DFT results

With PBE, we obtain for GaAl2N3 (Immm) (remark: without LO-TO splitting) a maximum zone-center phonon frequency (no LO-TO splitting) of 630 cm⁻¹.
Calculations on hexagonal yttrium disilicide (+2% biaxial strain parallel to (0001)) with LDA (remark: without LO-TO splitting) yield a maximum zone-center phonon frequency (no LO-TO splitting) of 381 cm⁻¹.
Calculations on zinc-blende mercury selenide (#216) with LDA (remark: without LO-TO splitting) yield a maximum zone-center phonon frequency (no LO-TO splitting) of 137 cm⁻¹. When it is measured, the highest zone-centre phonon is 132 cm⁻¹ (far-infrared reflectivity).
With PBE, we obtain for HfO$_6$Pb$_2$Zr (#225) (remark: without LO-TO splitting) a maximum zone-center phonon frequency (no LO-TO splitting) of 811 cm⁻¹.
With MACE-MPA-0 (machine-learned potential), we obtain for MgS$_3$TeZn$_3$ (#156) (uniaxial [11-20] strain of +3%) (remark: without LO-TO splitting) a maximum zone-center phonon frequency (no LO-TO splitting) of 329 cm⁻¹.
Calculations on HfScN2 (P4/nmm) with PBE (remark: without LO-TO splitting) yield a maximum zone-center phonon frequency (no LO-TO splitting) of 536 cm⁻¹.
With PET-OMat-S (machine-learned potential), we obtain for Pb2TeS (R-3m) (remark: without LO-TO splitting) a maximum zone-center phonon frequency (no LO-TO splitting) of 153 cm⁻¹.
Calculations on silica (#141) with LDA (remark: without LO-TO splitting) yield a maximum zone-center phonon frequency (no LO-TO splitting) of 939 cm⁻¹. Experimentally, SiO2 (rutile (stishovite), P42/mnm) has a highest zone-centre phonon of 967 cm⁻¹ (Raman scattering).